Be<sub>2</sub>Ag<sub>4</sub>SiGeSe<sub>8</sub> (space group Amm2); GGA-PBEsol; volume 22 Å³/atom
C<sub>26</sub>H<sub>16</sub>O<sub>2</sub> (space group #14), P = 1 GPa; PET-OMat-S+D3(BJ) (machine-learned potential); volume 9 Å³/atom; vs experiment: C26H16O2 (P21/c) at ambient pressure: volume 10.26 Å³/atom (296 K, diffraction)
HfPd<sub>4</sub>Ga<sub>3</sub> (space group #166); WC; volume 15 Å³/atom
TiCo<sub>6</sub>Al<sub>5</sub> (space group #65); r2SCAN+rVV10; volume 11 Å³/atom
WAu<sub>3</sub> (space group #194); GGA-PBEsol; volume 17 Å³/atom
NiSi (space group #59); GGA-PBEsol; volume 11 Å³/atom; vs experiment: NiSi (Pnma): volume 12.09 Å³/atom (diffraction)
Nb8Co4SnSb3 (space group Cm), -1.2% biaxial strain in the (100) plane; GGA-PBEsol; volume 17 Å³/atom
Ga2S2Te (space group I41md), -3% biaxial strain in the (110) plane; SevenNet-0 (machine-learned potential); volume 26 Å³/atom